Compound  Symmetry  System  measured  Functional  Remark  Mean atomic volume [Å^3/atom]
zinc-blende GaSb  -  -  -  GGA-PBEsol  -  28.5
Zr2RuC  P63/mmc, No. 194  -  -  GGA-PBEsol  -  15.2
hexagonal ReB2  -  P = 12 GPa  ReB2 (P63/mmc) at ambient pressure: volume 9.08 Å³/atom (diffraction)  GGA-PBE  -  8.9
CuTaW2  P4mm, No. 99  -  -  SevenNet-0 (machine-learned potential)  -  15.5
D022 TiAl3  I4/mmm  at 1.5 GPa  -  EAM (force field)  doubtful: it relaxed to a cell whose proportions differ from the given one's by over 8%  16.5
1T-PdTe2  -  -  volume 23.90 Å³/atom (113 K, diffraction)  GGA-PBE  -  25.1
NaCl-type NaBr  -  +2% equibiaxial strain in (111)  unstrained NaBr (Fm-3m): volume 26.64 Å³/atom (diffraction)  PBEsol+D3(BJ)  -  24.9
HfNiGe  F-43m, No. 216  -  -  GGA-PBEsol  -  16.1